Simulation summary

B2 PdAl
functional: GGA-PBEsol
unit cell dimension a: 3.042 Å
experimental value: a = 3.03 Å (B2, phase stable above 700 C)

mercuric fluoride (Fm3̄m, #225)
functional: r2SCAN+D3
unit cell dimension a: 5.532 Å
experimental value: a = 5.54 Å (fluorite type)

LiSrBO₃ (P2₁/c, #14)
functional: revPBE+D3
unit cell dimension a: 6.426 Å
lattice parameter b: 6.733 Å
c-axis lattice parameter: 7.642 Å
lattice angle β: 122.10 degrees
experimental value: a = 6.476, b = 6.684 Å (diffraction, on the paper's own axes)

LaAgSb₂ (P4/nmm, #129)
functional: B3LYP
unit cell dimension a: 4.452 Å
c-axis lattice parameter: 11.393 Å
experimental value: a = 4.39, c = 10.84 Å (tetragonal high-temperature phase)

c-boron nitride
functional: revPBE+D3
unit cell dimension a: 3.602 Å
experimental value: a = 3.615 Å (zincblende, 298 K)

Cs3As (P63cm)
functional: rev-vdW-DF2
unit cell dimension a: 10.726 Å
c-axis lattice parameter: 11.158 Å
experimental value: a = 10.783, c = 11.147 Å (293 K, diffraction)

aluminum hydride (R3̄c, #167)
functional: GGA-PBE
unit cell dimension a: 4.486 Å
c-axis lattice parameter: 11.841 Å
experimental value: a = 4.449, c = 11.804 Å (powder)

γ'-molybdenum monocarbide
functional: rev-vdW-DF2
unit cell dimension a: 3.004 Å
c-axis lattice parameter: 10.678 Å
experimental value: a = 2.932, c = 10.97 Å (γ', TiAs type, 298 K)

CsBa₂SnS₄Cl (P2₁/c, #14)
functional: vdW-DF3-opt2
unit cell dimension a: 9.969 Å
lattice parameter b: 8.818 Å
c-axis lattice parameter: 12.464 Å
lattice angle β: 90.78 degrees

1T-TiTe2 (P-3m1)
functional: vdW-DF-cx
unit cell dimension a: 3.717 Å
c-axis lattice parameter: 6.452 Å
experimental value: a = 3.763, c = 6.529 Å

rock salt samarium monotelluride (Fm3̄m, #225), 4f electrons treated as valence
functional: DFT-LDA
unit cell dimension a: 6.269 Å
experimental value: a = 6.595 Å (NaCl type)

strontium magnesium fluoride (P2₁, #4)
functional: PBE+D3
unit cell dimension a: 7.555 Å
lattice parameter b: 16.999 Å
c-axis lattice parameter: 7.832 Å
lattice angle β: 104.92 degrees

lanthanum orthoferrite (LaFeO₃)
functional: revPBE
unit cell dimension a: 5.706 Å
lattice parameter b: 7.943 Å
c-axis lattice parameter: 5.588 Å
experimental value: a = 5.563, b = 7.843, c = 5.552 Å (diffraction, on the paper's own axes)

Nb₄AlC₃ (P6₃/mmc, #194)
functional: GGA-PBEsol
unit cell dimension a: 3.121 Å
c-axis lattice parameter: 24.132 Å
experimental value: a = 3.13, c = 24.12 Å

NiWO4 (P2/c)
functional: BEEF-vdW
unit cell dimension a: 4.645 Å
lattice parameter b: 5.757 Å
c-axis lattice parameter: 4.969 Å
lattice angle β: 89.98 degrees
experimental value: a = 4.599, b = 5.664 Å (monoclinic wolframite, 300 K, powder XRD, on the paper's own axes)

mercuric sulfate (Pmn2₁, #31)
functional: vdW-DF2
unit cell dimension a: 6.785 Å
lattice parameter b: 4.959 Å
c-axis lattice parameter: 5.018 Å
experimental value: a = 6.581, b = 4.785, c = 4.821 Å (diffraction, on the paper's own axes)